* ScAlF6 (R-3): HSE calculated band gap 9.48 eV
* YSb2O4Cl (P4/mmm): r²SCAN calculated band gap 1.23 eV
* copper aluminum sulfide (#26): HSE06+D3 calculated band gap 3.12 eV [experiment: CuAlS2 (chalcopyrite): band gap 3.5 eV (approximate)]
* monoclinic GaTe (C2/m): HSE06+D3 calculated band gap 1.52 eV [experiment: band gap 1.66 eV (298 K)]
* SbO(AsO4) (C2/c): HSE calculated band gap 4.09 eV
* KTl3O2F4 (#26): GGA-PBE calculated band gap 1.47 eV
* LiTcO2F4 (P-421m): HSE06+D3 calculated band gap 4.41 eV
* sulvanite-type copper tantalum selenide: DD-r2SCANH with spin-orbit coupling calculated band gap 2.66 eV [experiment: band gap 2.43 eV (powder, optical absorption)]
* CsYCdSe3 (#63): HSE calculated band gap 3.11 eV [experiment: optical gap 2.54 eV (for light along the 11.1 Å axis, at an unstated temperature, by optical absorption, on a single crystal)]
* TlZnP3O9 (P-6c2): DD-r2SCANH with spin-orbit coupling calculated band gap 6.76 eV
* tetragonal BaO2 (I4/mmm): r2SCAN+rVV10 calculated band gap 2.63 eV
* La2NCl3 (Ibam): HSE calculated band gap 4.47 eV
* Ga2SeS2 (Imm2): HSE calculated band gap 1.68 eV
* BaAcAl6H (#6): r²SCAN calculated band gap 0.00 eV
* scandium oxychloride (#59): DD-r2SCANH calculated band gap 7.61 eV
* YGaHf2Se6 (P-31m): HSE calculated band gap 0.08 eV
* TaNbV2O10 (#14): HSE calculated band gap 3.62 eV
* delta-aluminium oxyhydroxide (#31): GW (G0W0@r2SCAN) calculated band gap 9.47 eV
* Ag2HfBr6 (#148): HSE calculated band gap 3.39 eV
* antiperovskite Ni3CdC (#221): GGA-PBEsol calculated band gap 0.00 eV [experiment: band gap 0 eV (cubic anti-perovskite, a metal, no gap)]
* periclase (magnesia): HSE calculated band gap 6.61 eV [experiment: band gap 7.8 eV (magnesia)]
* CsRbNiF6 (#216): DD-r2SCANH with spin-orbit coupling calculated band gap 7.75 eV
* potassium hexafluoroplatinate(IV) (#62), start: r²SCAN: GW (G0W0@r2SCAN) calculated band gap 7.29 eV
* Ba2Bi2O5 (#14): HSE calculated band gap 2.82 eV